formula & space group & method & remark & volume [Å³/atom] & experimental value \\
\hline
magnesium orthovanadate (Mg$_{3}$V$_{2}$O$_{8}$) & No. 166 & PET-OMAD-S+D3(BJ) (machine-learned potential) & - & 10.7 & - \\
intermetallic PrNi$_{5}$ & No. 191 & DFT-PBEsol & - & 13.1 & volume 14.12 Å³/atom (diffraction) \\
MnGeSe$_{4}$ & No. 10 & r2SCAN+rVV10 & - & 22.2 & - \\
MnNi5 & P-62m & DFT-r2SCAN & - & 11.0 & - \\
Co2NiAl3 & Cmmm & PET-OMat-S (machine-learned potential) & - & 11.8 & - \\
HgCd$_{3}$S$_{3}$Se & No. 8 & Stillinger-Weber (force field) & - & 25.6 & - \\
Hg$_{3}$SSe$_{2}$ & No. 36 & PET-OMat-S+D3(BJ) (machine-learned potential) & - & 28.3 & - \\
WCoSr2O6 & I4/m & r2SCAN+rVV10 & not the ground state & 12.2 & WCoSr2O6 (P21/c): volume 12.39 Å³/atom (diffraction) \\
intermetallic ZrScPd$_{16}$ & No. 12 & PET-MAD-S 1.6 (machine-learned potential) & - & 15.4 & - \\
intermetallic AuCuAg$_{2}$ & No. 123 & HISS & - & 16.3 & - \\
Pd$_{3}$Ti$_{2}$ZrGeSi$_{2}$ & No. 8 & SevenNet-l3i5 (machine-learned potential) & - & 17.9 & - \\
NaVF4 & P21/c & PET-OMat-S (machine-learned potential) & - & 13.8 & - \\
mercury zinc sulfide (Hg$_{3}$Zn$_{2}$S$_{5}$) & No. 8 & Stillinger-Weber (force field) & - & 22.9 & - \\
Zr$_{6}$CN$_{3}$ & No. 5 & PET-OMat-S (machine-learned potential) & - & 15.0 & - \\
BaAlSiF & P4/nmm & DFT-r2SCAN & - & 21.8 & - \\
GaB$_{4}$AsP$_{3}$Sb & No. 1 & DFT-PBEsol & - & 14.6 & - \\
scheelite hafnium germanate & - & r2SCAN+rVV10 & - & 10.3 & volume 10.34 Å³/atom (diffraction) \\
barium strontium rhodium oxide (BaSrRhO$_{3}$) & No. 12 & MACE-MPA-0 (machine-learned potential) & - & 16.6 & - \\
Pb$_{2}$Si$_{7}$C & No. 8 & DFT-r2SCAN & - & 21.5 & - \\
Cu3Au-type Ir$_{3}$Ti & - & DFT-PBEsol & - & 14.1 & volume 14.36 Å³/atom (diffraction) \\
full-Heusler Ru$_{2}$TiSi & - & MS-PBEl & - & 13.3 & - \\
Zn$_{2}$Ca$_{2}$SO$_{3}$ & No. 25 & DFT-PBEsol & - & 13.7 & - \\
GaIn3N3As & Pm & rev-vdW-DF2 & - & 17.3 & - \\
hafnium titanium iridium oxide (Hf$_{2}$TiIrO$_{8}$) & No. 35 & SevenNet-0 (machine-learned potential) & - & 11.9 & - \\